DFT results

According to PBE+D3(BJ), Sb2Se2Te (R-3m) (-1% biaxial strain in the (0001) plane) has a volume of 27.6 Å3/atom. Measurements on unstrained Sb2Se2Te (R3m) find a volume of 28.79 Å³/atom (diffraction).

According to PBEsol, a two-dimensional (2D) nanosheet of CuSnO<sub>2</sub> has an a of 3.781 angstrom, a mean distance to the closest neighbouring atom of 2.000 angstrom, a distance between the outermost atomic planes of 1.533 angstrom, a minimum first-shell coordination distance d<sub>min</sub> of Cu of 1.921 angstrom and a longest Cu bond length in the first coordination shell of 1.921 angstrom.

At the HSEsol level, AgAlSSe (R3m) shows a theoretical bandgap energy of 0.37 eV.

According to PBE, TaNb<sub>2</sub>CO<sub>2</sub> (Cm) has a minimum first-shell coordination distance d<sub>min</sub> of C of 2.220 angstrom and a longest C bond length in the first coordination shell of 2.291 angstrom.

According to PBE, SmZnSi (P4/nmm) has a magnetic moment of 2.00 μ_B/atom.

At the PW91 level, wurtzite InN (+0.5% (11-20) biaxial strain) shows a theoretical bandgap energy of 0.00 eV. In experiments on unstrained InN (wurtzite, P63mc), the band gap is 0.69 eV (298 K).

According to PET-OMat-S (machine-learned potential), Re<sub>3</sub>Co<sub>3</sub>Pt<sub>2</sub> (P-6m2) has a B<sub>0</sub> of 253 GPa.

At the PBE+D3(BJ) level, NbSnSe<sub>4</sub> (P-3m1) shows a density of states within about 0.2 eV of the Fermi energy of 0.379 states/eV per atom.

At the PBEsol level, Fe<sub>7</sub>Ni (P-6m2) shows a density of states within about 0.2 eV of the Fermi energy of 1.244 states/eV per atom, a spin polarization near E<sub>F</sub> of -4.36 % and a largest single-site spin moment (m<sub>max</sub>) of 1.006 μB.

According to GW (G0W0 from PBE), LiIO<sub>3</sub> (P6<sub>3</sub>) has a theoretical smallest valence-to-conduction band gap at the same k-point of 5.582 eV.

At the PBE level, Ti<sub>2</sub>NbRu<sub>4</sub>Al (R-3m) (+1.6% (11-20) biaxial strain) shows a lattice parameter c of 21.78 angstrom, a ρ of 8.582 g cm⁻³, a mean distance to the closest neighbouring atom of 2.644 angstrom, a minimum first-shell coordination distance d<sub>min</sub> of Nb of 2.662 angstrom, a longest Nb bond length in the first coordination shell of 2.709 angstrom and an ε<sub>zz</sub> (z normal to the (11-20) plane) of -1.318 %.

At the PBE level, InAlSb<sub>2</sub> (R3m) (-1% [0001] uniaxial strain) shows an average Poisson strain of 0.221 %.

According to HSE06@PBE, a two-dimensional (2D) nanosheet of WMoSe<sub>4</sub> (under an in-plane biaxial strain of +4.5%) has a theoretical smallest valence-to-conduction band gap at the same k-point of 1.673 eV.

According to r2SCAN, HfSi<sub>5</sub>Ge<sub>6</sub> (Cm) has a ρ of 4.955 g cm⁻³, a mean distance to the closest neighbouring atom of 2.408 angstrom, an a of 17.64 angstrom, a length of lattice vector b of 3.943 angstrom, a lattice parameter c of 7.616 angstrom and an interaxial angle β in the conventional cell of 107.3 deg.

According to r2SCAN, Ge<sub>2</sub>VSbTe<sub>5</sub> (P3m1) has a density of states at the Fermi level of 0.454 states/eV per atom, a spin polarization near E<sub>F</sub> of 86.68 % and a largest single-site spin moment (m<sub>max</sub>) of 2.329 μB.

According to MACE-MPA-0 (machine-learned potential), V<sub>4</sub>TaC<sub>5</sub> (I4/mmm) (remark: without LO-TO splitting) has a highest optical phonon frequency at Γ of 639 cm^-1.

According to PET-MAD-S 1.6+D3(BJ) (machine-learned potential), Ba<sub>2</sub>SrSn<sub>3</sub>O<sub>9</sub> (P4/mmm) (-1.5% (001) biaxial strain) has an E<sub>strain</sub> of 7.068 meV/atom and a ⟨σ<sub>∥</sub>⟩ (tension positive) of -5.689 GPa.

At the LDA level, In<sub>4</sub>PAsSb<sub>2</sub> (C2) shows a volume of 29.7 Å3/atom.

At the PET-MAD-S 1.6 (machine-learned potential) level, W<sub>4</sub>MoCAs<sub>4</sub> (P3m1) shows a volume of 14.8 Å3/atom.

According to PBEsol, NaMgPO<sub>3</sub> (Cmcm) has a volume of 12.9 Å3/atom.

At the CHGNet 0.3.0 (machine-learned potential) level, 2H-SiC (P63mc) (+1.5% biaxial strain in the (10-10) plane) shows an E<sub>strain</sub> of 4.236 meV/atom and a ⟨σ<sub>∥</sub>⟩ (tension positive) of 4.594 GPa.

According to r2SCAN, MgS (P6<sub>3</sub>mc) (remark: without LO-TO splitting) has a highest optical phonon frequency at Γ of 402 cm^-1. As measured, MgS (Fm-3m) has a highest zone-centre phonon of 240 cm⁻¹ (infrared spectroscopy).

According to MACE-MPA-0 (machine-learned potential), ZnAu<sub>2</sub>PbSn<sub>2</sub> (R3m) has a wavenumber of the lowest-lying optical phonon at the Brillouin zone centre (negative if imaginary) of 21.77 cm^-1.

According to PW91, tetragonal RbTaO<sub>3</sub> (remark: doubtful: it includes the strain energy of another functional's geometry) has a relative energy E<sub>rel</sub> (reference: Amm2 structure) of -0.31 meV/atom.